Computed values

rhombohedral MgAgCl3 [R-3], under biaxial strain of +4.5% in the (0001) plane, other dimensions fixed | HSE06 hybrid DFT | calculated energy band gap 4.6 eV
Rb2MnCl4Br2 [I4/mmm], on the lattice of K2MnCl4Br2 | RS-DDH | calculated energy band gap 2.1 eV
Cs2SeF2Cl4 [I4/mmm], +2.25% uniaxial strain along [110], other dimensions held | DD-RSH-CAM | calculated energy band gap 5.0 eV
hexagonal Ru3Zn [P-6m2], under biaxial strain of -1% in the (10-10) plane | HISS | calculated energy band gap 0.0 eV
tetragonal ZrNi2Si2 [I4/mmm], under biaxial strain of +2.4% in the (001) plane | r²SCAN+SOC | calculated energy band gap 0.0 eV
cubic Pt3Al [Fm-3m], in the Cu3Al lattice | rev-vdW-DF2 | calculated energy band gap 0.0 eV
orthorhombic ordered In0.25Al0.75Sb [Pmm2], -0.8% axial strain in the [100] direction | HSE06 hybrid DFT | calculated energy band gap 1.4 eV
YNb2Ge2 [I4/mmm] | rSCAN | calculated energy band gap 0.0 eV
Sn2Nb2O7 [C2/m] | GW (G0W0 from r²SCAN) | calculated energy band gap 3.1 eV; vs expt.: Sn2Nb2O7 (pyrochlore, cubic, Fd-3m): band gap 2.22 eV (powder, UV-vis diffuse reflectance)
Ta4AlW5 [P4/mmm] | optB88-vdW | calculated energy band gap 0.0 eV
hexagonal TaRuCo [P6_3/mmc], +3% axial strain in the [0001] direction | MS2 | calculated energy band gap 0.0 eV
MgCdZnTe3 [Cm] | HSE06 hybrid DFT | calculated energy band gap 1.9 eV
trigonal CaMn2As2 [P-3m1], under biaxial strain of +1% in the (0001) plane | HSE06 hybrid DFT (remark: not the ground state; doubtful) | calculated energy band gap 0.3 eV
rhombohedral InGa2BP4 [R3m] | GW (G0W0 from r²SCAN) | calculated energy band gap 0.9 eV
cubic NiAg7 [Fm-3m] | GGA-PBEsol | calculated energy band gap 0.0 eV
tetragonal InAl2P3 [I-4m2], pressure: 6 GPa | r2SCAN meta-GGA | calculated energy band gap 1.8 eV
monoclinic MgSbO2F [P2_1/m], -1% axial strain in the [001] direction | rVV10 | calculated energy band gap 3.4 eV
SnBiF5 [C2/c] | LC-ωPBE | calculated energy band gap 8.9 eV
tetragonal PtS [P4_2/m], under biaxial strain of +1.5% in the (001) plane | GGA-PBEsol | calculated energy band gap 0.2 eV; vs expt.: unstrained PtS (P42/mmc): optical gap 0.8 eV (300 K, direct)
cubic Ca3NF3 [Pm-3m] | r2SCAN meta-GGA | calculated energy band gap 2.5 eV
monoclinic TlSbF4 [C2], under biaxial strain of -1% in the (001) plane | HSE06 hybrid DFT | calculated energy band gap 5.4 eV
orthorhombic ordered InP0.25As0.75 [Amm2] | DFT-LDA | calculated energy band gap 0.0 eV
KRb3Sr4Bi4 [I4mm] | HSE06 hybrid DFT | calculated energy band gap 1.2 eV
Pb3SnSTe3 [R3m], -1% uniaxial strain along [0001] | HSE06 hybrid DFT | calculated energy band gap 0.7 eV
cubic AlVO4 [F-43m] | HSE06 hybrid DFT | calculated energy band gap 5.0 eV
delafossite CuAlO2 [R-3m], +1% axial strain in the [0001] direction | CAM-B3LYP | calculated energy band gap 6.8 eV
monoclinic Pd3PtIn4 [Pm] | HSE12s+SOC | calculated energy band gap 0.0 eV
monoclinic Rb2HfF4Cl2 [C2/m] | GGA-PBEsol | calculated energy band gap 5.8 eV
orthorhombic TaNbSiGe [Pmm2] | HSE06 hybrid DFT | calculated energy band gap 0.0 eV
trigonal ordered Ga0.125Al0.875N [P3m1] | TASK | calculated energy band gap 4.9 eV
cubic CsBaHgSb [F-43m] | GGA-PBEsol | calculated energy band gap 0.7 eV
rhombohedral HfSeH2 [R3m], under biaxial strain of -1.5% in the (0001) plane | GW (G0W0 from HSE06) | calculated energy band gap 1.4 eV